Calculated properties

| formula | space group | system | measured | functional | result |
|---|---|---|---|---|---|
| ZrTaTi₂Si₄ | Cmmm | - | - | optB88-vdW | cell volume per atom 16.2 Å³ per atom |
| SnCSi₂O₈ | C2 | (010)-plane biaxial strain: -1.5% | - | PBE | a-axis lattice constant 6.470 Å; b-axis length 6.579 Å; c lattice constant 7.021 Å; theoretical density 3.499 g cm⁻³; average nearest-neighbour interatomic distance 1.565 Å; shortest bond length from Sn to its first coordination sphere 1.959 Å |
| Ru₂CoPtSi₈ | R3m | - | - | PBEsol | formation energy per atom -0.44 eV per atom |
| corundum-type In₂O₃ | - | - | In2O3 (Ia-3): electron mass = 0.3 m_e (crystalline) | PBE | me* 0.16 m0 |
| Pb2GeSn | P3m1 | - | - | PBEsol | formation energy per atom 0.29 eV per atom |
| B₂S₃ | R3̄c | - | B2S3 (monoclinic, P21/c): density = 1.95 g/cm³ (directly measured density) | r2SCAN+rVV10 | a-axis lattice constant 5.435 Å; c lattice constant 20.90 Å; theoretical density 2.196 g cm⁻³; average nearest-neighbour interatomic distance 1.818 Å |
| PbSi7C8 | P3m1 | - | - | GFN1-xTB (tight binding) | hole effective mass (harmonic mean over directions) 1.524 m0 |
| Sc₃In₂AlN₆ | P3m1 | (0001)-plane biaxial strain: -0.75% | - | PBE | calculated Eg (direct) 1.214 eV |
| PdIn | Pm-3m | - | formation enthalpy = -122.8 kJ/mol, or -0.6364 eV/atom (powder, 320 K, liquid-tin solution calorimetry) | MACE-MPA-0 (machine-learned potential) | formation energy per atom -0.51 eV per atom |
| Ge5Si11 | Pm | +0.5% biaxial strain in the (001) plane | - | r2SCAN | a-axis lattice constant 6.773 Å; b-axis length 3.916 Å; c lattice constant 12.88 Å; theoretical density 3.317 g cm⁻³; average nearest-neighbour interatomic distance 2.375 Å; shortest bond length from Ge to its first coordination sphere 2.383 Å |
| NbTi | Cmmm | - | - | r2SCAN | D(E) averaged from about 0.2 eV below to about 0.2 eV above EF 1.538 states/eV per atom; Fermi-surface average of vF 3.862 10⁵ m/s |
| BeCdSi₂P₄ | I4̄ | at p = 4 GPa | - | PBEsol | cell volume per atom 17.9 Å³ per atom |